Calculated properties

[r2SCAN+D3(BJ)] chalcostibite CuSbS2, +3.6% uniaxial deformation along [100]: theoretical smallest direct gap = 1.051 eV; vs measured: unstrained CuSbS2 (Pnma): smallest direct gap 1.45 eV (powder, diffuse reflectance)
[GW (G0W0@r2SCAN)] triclinic Bi4O7 [P-1, triclinic], +1% biaxial strain parallel to (001): theoretical smallest direct gap = 2.569 eV; vs measured: unstrained Bi4O7 (P-1): band gap 1.82 eV (powder, UV-vis diffuse reflectance)
[r2SCANh] monoclinic NaCd2InSe3S [Cm, monoclinic]: theoretical smallest direct gap = 2.069 eV
[HSE06] orthorhombic Cu2SiSe3 [Cmc21, orthorhombic]: theoretical smallest direct gap = 1.819 eV
[TASK] orthorhombic CsMgAgS2 [Cmme, orthorhombic], +3% biaxial strain parallel to (010): theoretical smallest direct gap = 4.044 eV
[HSE06] orthorhombic Si2CN4 [Aea2, orthorhombic], +1% biaxial strain parallel to (001), zero out-of-plane strain: theoretical smallest direct gap = 5.842 eV
[vdW-DF-C09] SrAg2Se2 [P-3m1]: theoretical smallest direct gap = 0.625 eV
[GW (G0W0@HSE06)] tetragonal MgCdZn2S4 [P-42m, tetragonal]: theoretical smallest direct gap = 3.713 eV
[evGW@r2SCAN] rhombohedral HfSi5C6 [R3, rhombohedral], -1.5% biaxial strain parallel to (0001): theoretical smallest direct gap = 3.139 eV
[HSE12s] trigonal Ba3ZrTi2O9 [P-3m1, trigonal]: theoretical smallest direct gap = 4.116 eV
[AK13] trigonal SnPtS4 [P-3m1, trigonal], at a pressure of 1 GPa: theoretical smallest direct gap = 1.950 eV
[HLE17] orthorhombic CaSiO3 [Imma, orthorhombic]: theoretical smallest direct gap = 4.454 eV
[HSE06] monoclinic SbNO [Cc, monoclinic]: theoretical smallest direct gap = 3.129 eV
[N12-SX] orthorhombic Si7C [Pmm2, orthorhombic], at the lattice parameters of Ge7C: theoretical smallest direct gap = 0.607 eV
[r2SCAN] orthorhombic ZnCd4SSe4 [Imm2, orthorhombic]: theoretical smallest direct gap = 1.160 eV
[PBEsol] tetragonal AgTlI2 [I4/mcm, tetragonal]: theoretical smallest direct gap = 1.224 eV
[mBJ] tetragonal Sc7AlN8 [I4/mmm, tetragonal]: theoretical smallest direct gap = 1.081 eV
[HSE06] rhombohedral Lu3InS6 [R3, rhombohedral], at the lattice parameters of Y3InS6: theoretical smallest direct gap = 3.013 eV
[r2SCAN+D3(BJ)-ATM+SOC] tetragonal K2ScCl5 [P4/mmm, tetragonal]: theoretical smallest direct gap = 3.717 eV
[PBEsol+U] scheelite ScVO4: theoretical smallest direct gap = 2.683 eV; vs measured: ScVO4 (I41/amd): optical gap 3.49 eV (77 K, lowest band of the luminescence excitation spectrum)
[r2SCAN] tetragonal Ga6P2As3Sb [P-4m2, tetragonal]: theoretical smallest direct gap = 0.909 eV
[BEEF-vdW] trigonal Zn6SSeTe4 [P3m1, trigonal]: theoretical smallest direct gap = 0.592 eV
[B1WC] HgGaBr4 [P-1], at 3 GPa: theoretical smallest direct gap = 3.429 eV
[r2SCAN+SOC] trigonal NaCaLaBr6 [P3, trigonal], -0.75% biaxial strain parallel to (11-20): theoretical smallest direct gap = 3.465 eV